Computed values

* Ba2GaSbO6 [P4/mmm], on the lattice of Ba2InSbO6: DFT-PBEsol (remark: doubtful) mean density of states in a window of roughly ±0.2 eV centred on E_F 0.035 states/eV per atom
* MnNbAs2 [P-3m1], +1% biaxial strain in the (0001) plane: PW91 mean density of states in a window of roughly ±0.2 eV centred on E_F 0.669 states/eV per atom, average band velocity magnitude at E_F 2.989 10⁵ m/s, spin polarization near E_F -25.55 %, largest on-site spin moment 2.294 μ_B
* ordered TaSi0.5Ge0.5 [Immm]: DFT-r2SCAN mean density of states in a window of roughly ±0.2 eV centred on E_F 0.439 states/eV per atom, average band velocity magnitude at E_F 7.199 10⁵ m/s
* YPt2Si2 [I4/mmm]: PW91 mean density of states in a window of roughly ±0.2 eV centred on E_F 0.566 states/eV per atom
* Ag6AlSb [Pmm2]: DFT-PBEsol mean density of states in a window of roughly ±0.2 eV centred on E_F 0.278 states/eV per atom
* AlPb [R-3m]: DFT-r2SCAN mean density of states in a window of roughly ±0.2 eV centred on E_F 0.460 states/eV per atom, average band velocity magnitude at E_F 12.99 10⁵ m/s
* K2OsMoO6 [P4/mmm]: AM05 mean density of states in a window of roughly ±0.2 eV centred on E_F 0.291 states/eV per atom
* MoReSe4, sheet, -0.5% biaxial strain in its plane: DFT-r2SCAN mean density of states in a window of roughly ±0.2 eV centred on E_F 0.378 states/eV per atom
* PdNiGe2 [Pmn2_1], +1.5% uniaxial strain along [001]: DFT-PBEsol mean density of states in a window of roughly ±0.2 eV centred on E_F 0.274 states/eV per atom, strain energy E_s 1.078 meV atom⁻¹, uniaxial stress (+ tensile, − compressive) 1.431 GPa
* NbReS2Se2 [P3m1]: PBE+D3(BJ) mean density of states in a window of roughly ±0.2 eV centred on E_F 0.742 states/eV per atom, spin polarization near E_F 8.51 %, largest on-site spin moment 0.176 μ_B
* La2NiSnO6 [P4/mmm], at 6 GPa: DFT-PBEsol mean density of states in a window of roughly ±0.2 eV centred on E_F 0.168 states/eV per atom, spin polarization near E_F 10.81 %, largest on-site spin moment 0.401 μ_B
* Hf2MoCN2 [P-3m1]: DFT-r2SCAN mean density of states in a window of roughly ±0.2 eV centred on E_F 0.367 states/eV per atom
* MnPdPt2 [P4mm], on the lattice of MnPdCo2: DFT (LDA) mean density of states in a window of roughly ±0.2 eV centred on E_F 1.226 states/eV per atom, spin polarization near E_F -5.50 %, largest on-site spin moment 3.227 μ_B
* L10 CoPt, at 1.5 GPa: DFT-PBEsol mean density of states in a window of roughly ±0.2 eV centred on E_F 1.100 states/eV per atom, average band velocity magnitude at E_F 3.901 10⁵ m/s, spin polarization near E_F -61.38 %, largest on-site spin moment 1.810 μ_B, intraband plasma frequency ω_p (isotropic average) 7.103 eV, free-carrier plasma energy in the ab plane 7.322 eV [measured: CoPt (P4/mmm): ordered moment = 1.7 μB (for Co, on a powder)]
* Ge2SbGaTe5 [P3m1]: DFT-PBE mean density of states in a window of roughly ±0.2 eV centred on E_F 0.288 states/eV per atom
* D023 hafnium trialuminide: LAK mean density of states in a window of roughly ±0.2 eV centred on E_F 0.269 states/eV per atom
* AuAgPb3 [C2], -4.5% uniaxial strain along [001], other dimensions held: DFT-PBE mean density of states in a window of roughly ±0.2 eV centred on E_F 0.411 states/eV per atom
* AuSn8Sb [C222], +4.5% biaxial strain in the (100) plane: DFT-PBE (remark: doubtful) mean density of states in a window of roughly ±0.2 eV centred on E_F 0.565 states/eV per atom, strain energy E_s 19.25 meV atom⁻¹
* nickel, +0.75% biaxial strain in the (111) plane: DFT-PBEsol mean density of states in a window of roughly ±0.2 eV centred on E_F 1.676 states/eV per atom, average band velocity magnitude at E_F 2.825 10⁵ m/s, spin polarization near E_F -79.55 %, largest on-site spin moment 0.612 μ_B, strain energy E_s 1.555 meV atom⁻¹, mean in-plane normal stress in the tension-positive convention 3.326 GPa [measured: unstrained Ni (fcc, Fm-3m): ordered moment = 0.6 μB (for Ni, 0 K, neutron diffraction)]
* TiTa2W2Cr [C2/m]: r2SCAN+rVV10 mean density of states in a window of roughly ±0.2 eV centred on E_F 0.392 states/eV per atom
* dicobalt silicide [P6_3/mmc]: DFT-PBE mean density of states in a window of roughly ±0.2 eV centred on E_F 0.933 states/eV per atom
* In2GaAsBi2 [P3m1], at 2 GPa: DFT-PBE mean density of states in a window of roughly ±0.2 eV centred on E_F 0.081 states/eV per atom
* alpha-tungsten diphosphide, -1.6% uniaxial strain along [010]: rev-vdW-DF2 mean density of states in a window of roughly ±0.2 eV centred on E_F 0.290 states/eV per atom, strain energy E_s 3.272 meV atom⁻¹, uniaxial stress (+ tensile, − compressive) -4.504 GPa
* HfCoNiSi2 [I-4m2]: r2SCAN+rVV10 mean density of states in a window of roughly ±0.2 eV centred on E_F 0.377 states/eV per atom, spin polarization near E_F 3.71 %, largest on-site spin moment 0.902 μ_B